Computed values

We ran DFT (r2SCAN) on a neutral vacancy on the Ta sublattice (site 1 of 3) in Ta₅Cr (Cmmm) (24-atom supercell, Ta-rich conditions) and found that its E_form is 4.05 eV.
When the (110) face of CaYAgAl (F4̄3m) (film 10.2 angstroms in thickness) is calculated with DFT (r2SCAN) (remark: doubtful), the near-Fermi-level density of states (DOS, window half-width ≈ 0.2 eV) is 0.602 states/eV per atom.
We ran DFT (PBEsol) on NaAgZn₂In₂S₆ (Pm) and found that its electron band mass is 0.15 mₑ.
When a P-for-B substitution in YB₆ (Pm3̄m) (1 of 48 replaced) is calculated with DFT (r2SCAN), the lattice constant a is 4.125 Å, the average bond length at the dopant site (5 nearest neighbors) is 1.886 Å and the volumetric strain based on volume per atom is 2.694 %.
We ran DFT (PBEsol) on Hf₅VRu₄ (P4/mmm) (remark: not the ground state; doubtful) and found that its near-Fermi-level density of states (DOS, window half-width ≈ 0.2 eV) is 0.609 states/eV per atom, its Hill shear modulus is 95.63 GPa, its Young's modulus (Voigt–Reuss–Hill average) is 246.6 GPa, its C11 is 351.9 GPa, its C12 is 122.0 GPa and its C13 is 118.4 GPa.
When a nanosheet of ordered WS₁.₅Te₀.₅ (C2/m) (2-layer-thick film) is calculated with GLLB-SC, the calculated band gap is 1.40 eV.
When Ir₂Rh (P3̄m1) is calculated with vdW-DF, the near-Fermi-level density of states (DOS, window half-width ≈ 0.2 eV) is 1.168 states/eV per atom and the average Fermi velocity is 5.576 10⁵ m/s.
When the (110) face of SrCa₂Al (P4mm) (film 5.4 angstroms in thickness) is calculated with hybrid DFT (HSE06), the calculated band gap is 0.00 eV.
When MgZnGeO₄ (Imma) is calculated with SevenNet-l3i5 (machine-learned potential), the formation energy is -1.91 eV/atom.
We ran DFT (PBEsol) on the (001) face of NbCo (Pnma) (film 5.0 angstroms in thickness) and found that its specific surface energy is 2.60 J m⁻².
We ran DFT (r2SCAN) on Sr substituting for Ca in CaB2H8 (P42/m) (1 in 4) and found that its substitution energy E_sub is -0.31 eV.
When the (100) face of GaTaO₄ (Pna2₁) (film 8.4 angstroms in thickness) is calculated with hybrid DFT (HSE06), the calculated band gap is 4.17 eV. Measurements on bulk GaTaO4 (P2/c) find a band gap of 4.61 eV (powder, diffuse reflectance).
We ran r2SCAN+D3(BJ) on Tc substituting for Mn in MnCoO4 (C2/m) (1 in 6) and found that its net μ_spin per cell is 18 μ_B and its maximum local spin moment is 2.661 μ_B.
When SiC (P42/mnm) is calculated with PET-OMat-S (machine-learned potential), the C44 is 152.5 GPa, the Poisson's ratio (Voigt–Reuss–Hill average) is 0.189, the calculated Vickers hardness (empirical relation) is 22.50 GPa, the polycrystalline longitudinal sound velocity is 11.30 km/s, the shear sound speed (polycrystalline) is 6.997 km/s and the Θ_D (elastic) is 1035 K. As measured, SiC (3C, F-43m) has a Debye temperature of 1200 K (300 K). As measured, SiC (6H with 29% 4H, P63mc) has a Vickers hardness of 25.6 GPa (ceramic, 298 K, hot pressed at 2200 C with 0.5 wt% B4C and 2 wt% C, density 3.20 g/cm3). As measured, SiC (phase not stated) has a Poisson's ratio of 0.17 (single crystal), a longitudinal speed of sound of 11.99 km/s (ceramic, armour-grade tile, density 3.152 g/cm3, ultrasonic) and a transverse speed of sound of 7485 m/s (ceramic).
We ran DFT (PBEsol) on a film with its surfaces parallel to the (010) planes of RhCu₅ (~7 Å thick, outermost Cu replaced by Pt) and found that its mean nearest-neighbour (NN) spacing is 2.514 Å, its height difference Δz between the highest and lowest atoms is 6.255 Å and its d_NN between a substituted site and the rest of the film is 2.541 Å.
When a neutral Sn-on-Au antisite in CuAuSn (F-43m) (24-atom cell, from the pure elements) is calculated with DFT (r2SCAN) (remark: doubtful), the E_form is 0.18 eV.
We ran GAM on Cr substituting for Pt (site 3 of 3) in PtS (P42/m) (1 in 16) and found that its calculated largest energy gap near the Fermi level is 0.259 eV and its calculated HOMO-LUMO gap is 0.259 eV. Experimentally, PtS (tetragonal, B17, P42/mmc) has a band gap of 0.64 eV (polycrystal, thermal gap, p-type).
We ran DFT (PBEsol) on In5Sn6 (C2/m) (remark: without LO-TO splitting) and found that its maximum zone-center phonon frequency (no LO-TO splitting) is 136 cm⁻¹.
We ran rev-vdW-DF2 on a film with its surfaces parallel to the (010) planes of BeZnTe₂ (thickness ≈ 8 Å, indexed as {11-20} in the underlying hexagonal cell, Se substituted for the outermost Te) and found that its electron affinity (EA) is 3.38 eV.
When Au substituting for Cd (site 1 of 2) in CdHgSSe (Pm) (1 in 8) is calculated with DFT (r2SCAN), the calculated largest energy gap near the Fermi level is 0.390 eV and the calculated HOMO-LUMO gap is 0.000 eV.
We ran DFT (r2SCAN) on In₄PAs₂Sb (I4̄2m) and found that its cell volume per atom is 29.3 Å³ per atom.
When P substituting for S in a sheet of HfS2 (1 in 24) is calculated with DFT (PBEsol) (remark: doubtful), the work function φ is 6.33 eV.
When a neutral vacancy on the Sc sublattice (site 3 of 3) in Sc₄InBiO (P2₁/m) (28-atom supercell, referenced to the pure elements) is calculated with DFT (PBEsol) (remark: doubtful: it relaxed to a cell whose proportions differ from the given one's by over 8%), the E_form is 1.11 eV.
We ran DFT (r2SCAN) on the (0001) surface of RhCo3 (P63/mmc) (4.1 Å film) and found that its calculated band gap is 0.00 eV.
We ran vdW-DF2 on Heusler MnCo₂Si and found that its near-Fermi-level density of states (DOS, window half-width ≈ 0.4 eV) is 0.393 states/eV per atom, its spin polarization near the Fermi level is 57.40 % and its maximum local spin moment is 2.903 μ_B. Experimentally, MnCo2Si (Fm-3m) has an ordered moment of 3.6 μB (L21, for Mn).
We ran DFT (PBEsol) on Ni₇Sn (P6̄m2) and found that its near-Fermi-level density of states (DOS, window half-width ≈ 0.4 eV) is 1.437 states/eV per atom, its spin polarization near the Fermi level is -37.27 % and its maximum local spin moment is 0.576 μ_B.
We ran PET-MAD-S 1.6 (machine-learned potential) on a Sb-for-Al substitution in alpha-Ti₃AlC₂ (1 of 8 replaced) and found that its substitution energy E_sub is -0.56 eV.
When a neutral Fe-on-Ta antisite in TaFe₄In (F4̄3m) (24-atom supercell, referenced to the pure elements) is calculated with DFT (r2SCAN), the E_form is 0.92 eV.
When a neutral vacancy on the In sublattice in Ta₂NbIn₂S₆ (C2) (33 atoms/cell) is calculated with vdW-DF2, the near-Fermi-level density of states (DOS, window half-width ≈ 0.4 eV) is 0.371 states/eV per atom.
We ran r2SCAN+SOC on the (110) face of HfZrAg (P4/mmm) (film 4.5 angstroms in thickness) (remark: doubtful: it includes the strain energy of another functional's geometry) and found that its specific surface energy is 1.81 J m⁻².
When the neutral Li interstitial in Al₂S₃ (R3̄) (70-atom supercell, Al-rich conditions) is calculated with DFT (PBEsol), the E_form is -0.47 eV.
We ran DFT (r2SCAN) on the (110) face of Cs₂TlMnCl₆ (Fm3̄m) (film 7.5 angstroms in thickness) and found that its specific surface energy is 0.19 J m⁻².